Calculated properties

[r2SCAN+rVV10 with dielectric-dependent hybrid r2SCAN band edges] cubic BAs(111)B on top of cubic BeS(111)A, coincidence cell 4 (remark: not checked against measurements): conduction offset (film less substrate) = -0.71 eV
[r2SCAN + SOC] MnIr₂Pt in P4/mmm: orbital moments (spins along c, Mn) = 0.051 μB, orbital moments (spins along a, Mn) = 0.075 μB
[r2SCAN with HSE06 band edges] ferroelectric orthorhombic ZrO₂, interstitial Mn (Mnᵢ), defect formation energy minimized over growth conditions: formation energy with Fermi level in mid gap = 2.29 eV
[r2SCAN + SOC] PtN₂S₂ in C2/m: undoped conductivity over relaxation time (best conducting, 900 K) = 0.00044 ×10¹⁸ per Ω m s, undoped conductivity over relaxation time (second, 900 K) = 0.00041 ×10¹⁸ per Ω m s, undoped conductivity over relaxation time (third, 900 K) = 9.9e-06 ×10¹⁸ per Ω m s
[r2SCAN+rVV10 and r2SCAN] K₃BiAs₆Se₁₂ in P-3: hole polaron mass = 1.9 m_e
[DFT (r2SCAN)] AuIn₈Sn₂ in C2/m: field gradient Vzz (Au) = -7.34 ×10²¹ V/m², field gradient's asymmetry (Au) = 0.08, quadrupole coupling size (Au) = 97.1 MHz, highest NQR line (Au) = 48.6 MHz
[DD-RSH-CAM] Sr2GaNbO6 in I4/m, Li on Sr's site: transition level above valence band (0/-1) = 1.47 eV, transition level below conduction band (0/-1) = 4.65 eV
[DFT (r2SCAN)] PdPtGe2 in P21/m: field gradient Vzz (Pt) = 6.56 ×10²¹ V/m², field gradient's asymmetry (Pt) = 0.28
[DFT (r2SCAN)] Ca₄IrSn₈ in Pmm2: field gradient Vzz (Ir) = -7.56 ×10²¹ V/m², field gradient's asymmetry (Ir) = 0.17, quadrupole coupling size (Ir) = 149 MHz, highest NQR line (Ir) = 75.0 MHz
[DFT (r2SCAN)] Ru₀.₅Co₀.₅Si in P2₁3, configurationally random alloy: mixing energy = 24.5 meV/atom, interaction parameter = 0.196 eV per shared site, net spin moment = 0.22 μB/atom, volume above Vegard's law = 2.2 %
[r2SCAN + SOC] RhPd4Pt5 in P4/mmm: orbital moments (spins along c, Rh) = 0.048 μB, orbital moments (spins along [110], Rh) = 0.035 μB
[r2SCAN + SOC] Cu₂MnAlTe₄ in I-42m: orbital moments (spins along c, Mn) = 0.042 μB, orbital moments (spins along c, Te) = 0.020 μB, orbital moments (spins along a, Mn) = 0.034 μB, orbital moments (spins along a, Te) = 0.021 μB
[DFT (r2SCAN)] CsPu2O6 in P-1: magnetisation = 0.33 T
[r2SCAN+rVV10] Ba₄Ga₂O in P2₁/m: plasma frequency = 1.25 eV, rms Fermi velocity = 1.78 ×10⁵ m/s, resistivity times mean free path = 60.1 ×10⁻¹⁶ Ω m², lowest plasma frequency = 1.18 eV, highest plasma frequency = 1.35 eV, resistivity times mean free path along best axis = 51.6 ×10⁻¹⁶ Ω m²
[DFT (r2SCAN)] TiPtCuAu in I-4m2: field gradient Vzz (Pt) = -11.3 ×10²¹ V/m², field gradient's asymmetry (Pt) = 0.00
[GW (G0W0 from r2SCAN)] CuMgVO₄ in Cmcm: computed least direct gap = 2.52 eV, quasiparticle weight at valence top = 0.62, quasiparticle weight at conduction bottom = 0.67, computed band gap with spin-orbit coupling = 2.33 eV, computed least direct gap with spin-orbit coupling = 2.50 eV
[r2SCAN + SOC] SrCaMnWO6 in F-43m: magnetic anisotropy constant = -0.078 MJ/m³, magnetic anisotropy energy = -0.062 meV per magnetic atom
[r2SCAN with HSE06 band edges] Hf₂ON₂ in P1, S incorporated on the N sublattice (SN), Wyckoff site 1a, (x, y, z) = (0.98, 0.2, 0.92), atomic chemical potentials minimizing the defect formation energy: formation energy with Fermi level at valence band top (charge +1) = 0.14 eV, formation energy with Fermi level at valence band top (charge 0) = 3.29 eV
[r2SCAN+rVV10] α-Li₂IrO₃: computed band gap = 0.54 eV; vs experiment: band gap 0.34 eV (optical conductivity onset)
[DFT (r2SCAN)] Rh2(SO4)3 in R-3, at 600 K: frequency below which heat is carried in 100 nm grains (90%) = 211 cm-1
[r2SCAN with HSE06 band edges] CsTa3O6(SeO3)2 in P-3m1, Mo on Ta's site, site 2d at 1/3 2/3 0.3, in the growth that favours it most (remark: further charges may be stable): formation energy with Fermi level at valence band top (charge 0) = 0.66 eV
[r2SCAN + SOC] MnPdPt₂ in P4/mmm: magnetic anisotropy constant = 2.91 MJ/m³, magnetic anisotropy energy = 1.1 meV per magnetic atom, magnetic anisotropy field = 7.9 T, magnetic hardness parameter = 2.05, bound on the energy product = 172 kJ/m³
[r2SCAN shifted to the HSE06 gap] Lu₅Ru₂O₁₂ in C2/m: refractive index at 589 nm (at 8° from c) = 2.03, refractive index at 589 nm (nearly perpendicular to the ac plane) = 2.32, refractive index at 589 nm (nearly perpendicular to the bc plane) = 2.69
[DFT (r2SCAN)] Li4FeN2 in P-1: distance to the next valence band of its spin = 0.01 eV